| Formula | Space group | Case | Method | Result | observed |
|---|---|---|---|---|---|
| zinkosite (ZnSO4) | - | - | r2SCAN | average volume per atom 11.4 Å^3/atom | volume = 11.55 Å³/atom (diffraction) |
| NaNi3O5 | P21/m | - | r2SCAN | magnetic moment 0.00 Bohr magnetons per atom | - |
| (100) NaCl-type YSb surface | - | - | r²SCAN+rVV10 | surface energy σ 0.75 J m-2 | - |
| SrZnIn3 intermetallic | I4mm, #107 | - | r2SCAN | formation energy from the elements -0.42 eV per atom | - |
| In7AlAs8 (indium aluminum arsenide) | F-43m, #216 | substitutional Hg impurity at the Al site (Hg_Al) | the study of a defect (r²SCAN+rVV10, against HSE06's band edges) | energy of formation of the defect with the Fermi energy at the gap centre, in the growth limit that favours it 0.55 eV; E_form (lowest-energy defect site, midgap E_F, growth conditions favouring the defect) 0.55 eV | - |
| CdGa4Sb4Se | R3m, #160 | - | r²SCAN+rVV10 | crystallographic density D_x 5.59 g/cm^3; decomposition energy ΔE_d (compound minus competing phases) 7 meV/atom; cohesive energy per atom 3.04 eV per atom | - |
| Na2Se2O7 | P-1, #2 | - | G0W0 with the Bethe-Salpeter equation (from r²SCAN) | lowest zero-momentum exciton energy E_X (G0W0/BSE) 5.00 eV; calculated excitonic binding energy entering the optical bandgap 1.93 eV | - |
| Hf6NiSb2 (hafnium nickel antimonide) | P-62m, #189 | - | PBEsol | bulk modulus K 135 GPa | - |